cubic TaPb$_2$ScO$_6$ (Fm$\bar{3}$m) | hybrid DFT (HSE06) | unit-cell parameter a: 8.122 Å | calculated density: 9.127 g/cc | nearest-neighbor distance averaged over all atoms: 2.168 Å | minimum distance from Pb to any other atom: 2.872 Å; vs expt.: a = 8.136 Å (powder X-ray diffraction)
trirutile Ta$_2$MgO$_6$, -4.5% biaxial strain in the (001) plane | DFT-PBEsol | hole effective mass (harmonic mean over directions): 1.755 mₑ | energy relative to the unstrained structure: 51.60 meV/atom | average of the two in-plane principal stresses (tension taken as positive): -16.72 GPa
Mg2Ni2Al (Immm), +2.25% shear strain between [001] and [100] | DFT (r2SCAN) | nearest-neighbor distance averaged over all atoms: 2.485 Å | shortest Al–X distance (X in the first shell): 2.347 Å | longest Al bond length in the first coordination shell: 2.347 Å
MnReIr8 (P4/m), spins up-up-down | hybrid DFT (HSE06) | net magnetic moment μ: 0.12 μB/atom
W$_3$VC$_2$N$_2$ (P3m1) | PET-OMat-S (machine-learned potential) | C$_{44}$: 228.1 GPa | Hill-averaged Poisson ratio: 0.233 | polycrystalline longitudinal sound velocity: 7.010 km s⁻¹ | v$_t$ (polycrystal): 4.134 km s⁻¹ | Debye temperature from elastic constants: 630.6 K
InScY$_2$Na$_4$S$_8$ (C2/m), +2% biaxial strain in the (100) plane | hybrid DFT (HSE06) | calculated min. direct gap: 2.161 eV | median of the energy distribution of optical transitions: 6.758 eV
manganese(II) carbonate (P2/c, no. 13), up-up-down spin configuration | hybrid DFT (HSE06) | largest on-site spin moment: 4.608 μ_B | E − E(FM start): -6.794 meV per Mn atom; vs expt.: MnCO3 (calcite, R-3c): ordered moment 5 μB (for Mn)
Sc3GaAl4N8 (Cm) | hybrid DFT (HSE06) | calculated bandgap: 4.47 eV
AgNCO (Cmcm), at 4 GPa | rev-vdW-DF2 | volume per atom: 13.0 Å³ per atom
cubic MnKCl$_3$, -3% biaxial strain in the (111) plane, other dimensions held | DFT (r2SCAN) | calculated bandgap: 3.61 eV
1T-PdSe$_2$ (P$\bar{3}$m1), started as octahedral (1T) | r2SCAN+D3(BJ) | calculated density: 7.409 g/cc | nearest-neighbor distance averaged over all atoms: 2.521 Å | unit-cell parameter a: 3.746 Å | c-axis length: 4.875 Å | minimum distance from Pd to any other atom: 2.521 Å; vs expt.: PdSe2 (distorted pyrite-type orthorhombic, Pbca): density 6.77 g/cm³
Zn4S3Te (Pm) | DFT (r2SCAN) | volume per atom: 21.7 Å³ per atom
Sn$_3$GeO$_8$ (Immm), -2.4% biaxial strain in the (001) plane, other dimensions held | DFT (r2SCAN) | median of the energy distribution of optical transitions: 10.73 eV | energy relative to the unstrained structure: 28.79 meV/atom | average of the two in-plane principal stresses (tension taken as positive): -17.18 GPa
hafnium tin selenide HfSnSe$_4$ (P$\bar{1}$), P-1 order with 58% unlike pairs | rVV10 | ΔE vs. C2/m order: -3.923 meV/atom
gallium bromide GaBr$_2$ (P$\bar{3}$m1) | DFT (LDA) | volume per atom: 25.0 Å³ per atom
LiZrPdIn intermetallic (P$\bar{4}$3m) | MACE-MPA-0 (machine-learned potential) | polycrystalline longitudinal sound velocity: 4.247 km s⁻¹ | v$_t$ (polycrystal): 2.345 km s⁻¹ | Debye temperature from elastic constants: 297.8 K
Hg$_4$MgSeTe$_4$ (Imm2) | DFT-PBEsol | bulk elastic modulus: 42 GPa
lithium cadmium telluride Li$_2$CdTe$_2$ (P2$_1$/m) | GW (G0W0@HSE06) | calculated min. direct gap: 1.743 eV
BeGePSb (Cc) | hybrid DFT (HSE06) | volume per atom: 20.9 Å³ per atom
Sr$_2$TeSeV$_4$O$_{16}$ (C2/m), at 3 GPa | DFT (r2SCAN) | hole effective mass (harmonic mean over directions): 1.942 mₑ
molybdenum phosphide Mo$_2$P$_3$ (C2/m) | DFT-PBEsol | formation energy per atom: -0.60 eV per atom
magnesium aluminum zinc sulfide Mg$_2$Al$_2$ZnS$_6$ (C2/m) | BEEF-vdW | hole effective mass (harmonic mean over directions): 0.792 mₑ
AgAlTiSe4 (I-4) | DFT (LDA) | strong-absorption edge at α = 10 × 10⁴ cm⁻¹: 1.536 eV | reflectivity at 589 nm: 34.63 % | index of refraction at 589 nm: 3.379 | extinction coefficient κ (λ = 589 nm): 1.225 | index of refraction at 193 nm: 1.842 | extinction coefficient κ (λ = 193 nm): 1.715
Be$_2$Mg$_2$S$_3$Te (Pmmm) | DFT-PBEsol | volume per atom: 16.9 Å³ per atom